Simulation summary

| Crystal | Symmetry | Case | Theory | Remark | Result | experiment |
|---|---|---|---|---|---|---|
| ordered AlP0.6As0.4 | - | (010)-oriented film, ~8 Å slab cut parallel to {110} of the cubic parent structure, with N occupying the outermost As sites | HISS | - | valence band maximum below the vacuum level 5.9 eV | - |
| NiB2VO6 | No. 148 | Cr atom occupying a Ni lattice site, 1 out of 4 | HSE12s | not the ground state | net spin magnetic moment per cell 14 μ_B; maximum site-projected spin moment 2.671 μ_B | - |
| Cs2Cu3HfF12 | No. 166 | - | r2SCAN | not the ground state | a 7.129 Å; unit-cell edge length c 20.51 Å | a = 7.163, c = 20.49 Å (295 K) |
| LiIrF6 | No. 148 | neutral Li antisite on the Ir site, 32-atom cell, μi = μi(pure element) | PBEsol | - | formation enthalpy 5.1 eV | - |